Computed values

With DFT (PBEsol), we obtain for neutral v_O (next to 1 Al and 1 Fe) in Sr₂FeAlO₆ (space group P4/mmm, no. 123) (relative to the pure elements, supercell of 40 atoms) a formation energy of 0.90 eV.
Calculations on S substituting for O (4-fold site) in KLaTi2O6 (space group C2/m) (1 in 18) with SevenNet-0+D3(BJ) (machine-learned potential) yield an energy of substitution of 2.50 eV.
Calculations on neutral v_Ga in TaRhCuGa (space group F4̄3m, no. 216) (relative to the pure elements, supercell of 32 atoms) with MACE-MPA-0 (machine-learned potential) yield a formation energy of 1.57 eV.
Calculations on Si_Sn in 1T-tin diselenide (1 in every 9 substituted) with r2SCAN+rVV10 yield a computed max. energy gap near EF of 0.803 eV and a computed energy of the lowest unoccupied state relative to the highest occupied state of 0.803 eV. As measured, undoped SnSe2 (CdI2 type (C6), P-3m1) has a band gap of 1.0 eV (indirect).
Calculations on Cd_Bi in Y₄Bi₃ (space group I4̄3d, no. 220) (1 in every 12 substituted) with DFT (r2SCAN) yield an energy of substitution of 1.48 eV.
With rVV10, we obtain for a neutral S-on-V antisite in TaWV2S8 (space group P-6m2) (36-atom cell, from the pure elements) a formation energy of 4.66 eV.
With hybrid DFT (HSE06), we obtain for Sc₃Ga₄Ge₂ (space group P6̄2m, no. 189) an average DOS within approximately ±0.2 eV of the Fermi level of 0.325 states/eV per atom.
Calculations on FeSn₄ (101) (space group P4/mcc, no. 124) (8.5 Å slab) with PBEsol+DMFT yield a maximum PM-phase persistent d-shell moment of 1.117 μB, a max. instantaneous d moment of 2.004 μB and a m*/m_band of 2.036.
With HISS, we obtain for TaNbGe (space group Pnma, no. 62) an average DOS within approximately ±0.4 eV of the Fermi level of 0.270 states/eV per atom.
With GAM, we obtain for a neutral Al-on-Co antisite (8-fold site) in Ru2Co3Al5 (space group P4/mmm) (40-atom cell, from the pure elements) (remark: doubtful: it includes the strain energy of another functional's geometry) a formation energy of 0.84 eV.
With DFT (r2SCAN), we obtain for Cd substituting for V in NbVO5 (space group Pnma) (1 in 4) a cell length a of 12.23 Å, a b-axis lattice constant of 5.595 Å, a c lattice constant of 7.041 Å, a mean distance between the dopant and its 4 nearest neighbours of 2.134 Å and a volumetric strain based on volume per atom of 3.958 %.
Calculations on Ga_In in Sr₆In₂NF (space group Fm3̄m, no. 225) (1 in every 8 substituted) with r2SCAN+SOC (remark: doubtful: it includes the strain energy of another functional's geometry) yield an energy of substitution of 0.56 eV.
With DFT (PBEsol), we obtain for the (100) surface of Ag2TeS (space group Cmc21) (4.4 Å film) an E_surf of 0.30 J/m^2.
Calculations on Ga_Sn in SnGe₇ (space group P4̄m2, no. 115) (1 in every 4 substituted) with hybrid DFT (HSE06) yield a computed max. energy gap near EF of 0.278 eV and a computed energy of the lowest unoccupied state relative to the highest occupied state of 0.000 eV. As measured, SnGe7 (alloy, Fd-3m) has a band gap of 0.46 eV (film, 295 K, photoluminescence peak).
With DFT (r2SCAN), we obtain for neutral v_Ag in ScAgTe₂ (space group R3m, no. 160) (relative to the pure elements, supercell of 28 atoms) a formation energy of 0.36 eV.
Calculations on CaCu₂GeSe₄ (100) (space group I4̄2m, no. 121) (15.2 Å slab) with DFT-LDA (remark: doubtful: it includes the strain energy of another functional's geometry) yield an E_surf of 0.76 J/m^2.
With PBEsol+D3(BJ), we obtain for a substitutional B impurity at the Zn site in zinc-blende ZnS (1 in 27) (remark: doubtful) a total spin magnetic moment of the cell of 0.248 μB and a maximum local spin moment of 0.028 μB.
Calculations on Y₂Au (space group Pnma, no. 62) with hybrid DFT (HSE06) yield a computed energy band gap of 0.00 eV.
Calculations on TiCu₃ (101̄0) (space group P6₃/mmc, no. 194) (9.2 Å slab) with hybrid DFT (HSE06) (remark: doubtful: it includes the strain energy of another functional's geometry) yield an E_surf of 1.56 J/m^2.
Calculations on Ge_Ti in Ti₃Se₄ (space group P6₃/m, no. 176) (1 in every 12 substituted) with PET-MAD-S 1.6 (machine-learned potential) yield an energy of substitution of 3.33 eV.
With hybrid DFT (HSE06), we obtain for Na₅AgAs₂S₈ (space group Pm, no. 6) (remark: doubtful: it includes the strain energy of another functional's geometry) a mixing enthalpy with respect to Pmn21 Ag₃AsS₄ and Pmn21 Na₃AsS₄ of 6.905 meV per atom.
With hybrid DFT (HSE06), we obtain for a neutral Se vacancy (site 1 of 2) in a sheet of ReSeTe (36-atom cell, from the pure elements) a formation energy of 3.68 eV.
Calculations on neutral v_Se (site 2 of 9) in Hf₄TaSSe₉ (space group P1, no. 1) (relative to the pure elements, supercell of 30 atoms) with DFT (r2SCAN) (remark: doubtful: it includes the strain energy of another functional's geometry) yield a formation energy of 3.46 eV.
Calculations on Ca2Pd2Cu (space group Immm) with PET-OMAD-S (machine-learned potential) yield a lowest Γ-point phonon frequency excluding acoustic modes (imaginary reported as negative) of 81.33 cm-1.